formula	symmetry	case	method	bulk modulus [GPa]	experimental value
Mg2Cd2Zn3S7	Cm	-	MACE-MPA-0 (machine-learned potential)	60	-
monoclinic C2 Cr2 Mo1 Nb1	Pm	-	r²SCAN	276	-
hexagonal Hf1 Sb1 Ti1	P6̄2m	-	PET-OMAD-S (machine-learned potential)	123	-
tetragonal C5 Cu1 N6 O1 Os1	I4mm	-	PET-OMat-S (machine-learned potential)	37	-
L12 HfIr₃	-	-	PET-OMat-S (machine-learned potential)	271	bulk modulus = 279 GPa (powder, high-pressure X-ray diffraction)
hexagonal As1 K1 Na1 Rb1	P6₃mc	on the lattice of RbKNaSb	SOGGA	8	-
hexagonal TaC (tantalum(IV) carbide)	P6₃/mmc	started as NiAs type	r²SCAN	309	TaC (rock salt, Fm-3m): bulk modulus = 283 GPa (single crystal, from measured single-crystal elastic constants)
tetragonal Ag7 Co1	I4/mmm	-	EAM (force field)	114	-
Zr2MgN	Cmcm	-	MACE-MPA-0 (machine-learned potential)	78	-
MgCdHgTe3	C2221	-	PBEsol	40	-
CaTiN2	Pmmn	-	PET-OMat-S (machine-learned potential)	121	-
Sr3GeS	Pm-3m	-	BEEF-vdW	29	-